Calculated properties

formula & space group & case & lab value & functional & remark & result \\
\hline
hafnium ruthenium nitride Hf$_{2}$RuN$_{3}$ & Immm & - & - & HSE03+SOC & - & calculated band gap 0.00 eV \\
Ga$_{6}$Se$_{5}$S & P3m1 & - & - & rVV10 & without LO-TO splitting & highest zone-center phonon frequency 304 cm-1 \\
Ge3SnC4 & Pm & - & - & PET-OMAD-S (machine-learned potential) & - & volume 13.9 Å³/atom \\
La$_{2}$SrS$_{2}$F$_{4}$ & I4/mmm & - & - & HISS+SOC & - & lowest optical phonon at the zone centre (negative if imaginary) 75.27 cm⁻¹ \\
Ni-Ag-Sn compound Ni$_{2}$AgSn & Cmcm & - & - & r2SCAN-L & - & density of states within about 0.2 eV of the Fermi level 0.546 states/eV per atom \\
CrCuSi2Te6 & R3 & - & - & r2SCAN+D3(BJ) & - & density 5.780 g/cm³; mean distance to the nearest neighbour 2.520 Å; lattice constant a 6.779 Å; lattice constant c 20.30 Å; mean distance from Cr to its 6 nearest neighbours 2.756 Å; mean distance from Cu to its 6 nearest neighbours 2.758 Å \\
scandium rhodium selenide ScRhSe & F$\bar{4}$3m & - & - & MACE-MPA-0 (machine-learned potential) & - & lowest optical phonon at the zone centre (negative if imaginary) 124.5 cm⁻¹ \\
Ti-Sn compound Ti$_{3}$Sn & I4/mmm & - & - & DFT-PBEsol & - & density of states within about 0.2 eV of the Fermi level 1.113 states/eV per atom; mean Fermi velocity 2.419 10⁵ m/s; Drude plasma energy (mean over directions) 3.367 eV; Drude plasma energy (in the basal plane) 3.540 eV; resistivity times mean free path, ρλ (mean over directions) 12.74 10⁻¹⁶ Ω m²; resistivity times mean free path, ρλ (in the basal plane) 12.37 10⁻¹⁶ Ω m² \\
Ta2MoWC2 & P3m1 & - & - & MS-B86bl & - & formation energy -0.31 eV/atom \\
ordered Mg$_{0.75}$Zn$_{0.25}$S & I$\bar{4}$2m & - & - & DFT-HSE06 & - & calculated band gap 4.20 eV \\
Hf-Pt-Zn compound HfPtZn & Cmcm & - & - & vdW-DF2 & - & volume 18.5 Å³/atom \\
CdMg3ZnS2Te3 & Cm & -0.8% biaxial strain in the (001) plane & - & DFT-PBEsol & doubtful & static dielectric constant 9.2 \\
Sc2InN3 & P-3m1 & +0.5% uniaxial strain along [0001] & - & G0W0+BSE & - & refractive index at 589 nm with excitons 3.123 \\
Nb-V-Zn compound Nb$_{2}$VZn & P4/mmm & - & - & DFT-PBEsol & - & resistivity times mean free path, ρλ (in the basal plane) 7.640 10⁻¹⁶ Ω m²; resistivity times mean free path, ρλ (along c) 11.17 10⁻¹⁶ Ω m² \\
LaMnSbO6 & P312 & - & - & DFT-r2SCAN & - & lowest optical phonon at the zone centre (negative if imaginary) 120.4 cm⁻¹ \\
Cs5H3F2 & C2/m & +2.4% biaxial strain in the (001) plane & - & DFT-r2SCAN & - & lowest optical phonon at the zone centre (negative if imaginary) 33.59 cm⁻¹; mean electronic relative permittivity 2.600; long-wavelength refractive index (mean over directions) 1.613 \\
Mg$_{4}$GeSiO$_{8}$ & P3m1 & - & - & DFT-PBEsol & - & bulk modulus 115 GPa \\
Sr-Ca-Au-Zn compound SrCaAu$_{2}$Zn & Imm2 & +1% [001] uniaxial strain & - & r2SCAN+SOC & - & density of states within about 0.2 eV of the Fermi level 0.427 states/eV per atom; energy relative to the unstrained cell 0.471 meV/atom; uniaxial stress, positive in tension 0.639 GPa \\
Al$_{2}$Li$_{2}$SeTe$_{3}$ & P3m1 & lattice fixed to that of In$_{2}$Al$_{2}$SeTe$_{3}$ & - & rVV10 & - & lowest optical phonon at the zone centre (negative if imaginary) -91.66 cm⁻¹ \\
Co-Ga compound CoGa$_{2}$ & P4/mmm & - & - & DFT-PBEsol & - & bulk modulus 135 GPa \\
zirconium niobium molybdenum germanide ZrNbMo$_{2}$Ge$_{2}$ & P4mm & - & - & r2SCAN+SOC & - & density of states within about 0.2 eV of the Fermi level 0.625 states/eV per atom \\
sodium silver antimonide Na$_{3}$Ag$_{3}$Sb$_{2}$ & R$\bar{3}$m & +1% [0001] uniaxial strain & - & DFT-HSE06 & - & lowest optical phonon at the zone centre (negative if imaginary) 40.25 cm⁻¹ \\
potassium zinc arsenide KZnAs & P4/nmm & - & KZnAs (P63/mmc): volume = 26.43 Å³/atom (diffraction) & DFT-HSE06 & - & volume 24.6 Å³/atom \\
Ti-Ru compound Ti$_{5}$Ru$_{3}$ & P4/mmm & - & - & MACE-MPA-0 (machine-learned potential) & without LO-TO splitting & highest zone-center phonon frequency 313 cm-1 \\
B3N2As & P3m1 & at 2 GPa & - & GFN1-xTB (tight binding) & - & calculated smallest direct gap 0.863 eV \\
silver mercury thallium telluride AgHg$_{2}$TlTe$_{4}$ & I$\bar{4}$2m & - & - & PET-OMat-S+D3(BJ) (machine-learned potential) & without LO-TO splitting & highest zone-center phonon frequency 144 cm-1 \\
Bi$_{6}$La$_{3}$SbAs$_{2}$ & C2/m & ε$_{biax}$ = +1% in the (010) plane, all other strains zero & - & DFT-HSE06 & - & calculated band gap 0.00 eV \\
sodium nickel bromide Na$_{2}$NiBr$_{5}$ & I4mm & - & - & DFT-r2SCAN & doubtful: it relaxed to a cell whose proportions differ from the given one's by over 8% & net magnetic moment 0.12 μB/atom \\
hafnium(IV) selenide (HfSe$_{2}$) & R$\bar{3}$m & at a pressure of 4 GPa & HfSe2 (P-3m1) at ambient pressure: band gap = 1.13 eV & sX-LDA & - & calculated band gap 0.16 eV \\
magnesium selenate (MgSeO$_{4}$) & I$\bar{4}$ & - & - & AFQMC & - & cohesive energy 4.080 eV/atom \\
ScY2AlN4 & P2/m & - & - & DFT-PBEsol & - & bulk modulus 189 GPa \\
Au-In compound Au$_{2}$In & Fd$\bar{3}$m & - & - & PET-OMat-S (machine-learned potential) & - & lowest optical phonon at the zone centre (negative if imaginary) -45.81 cm⁻¹ \\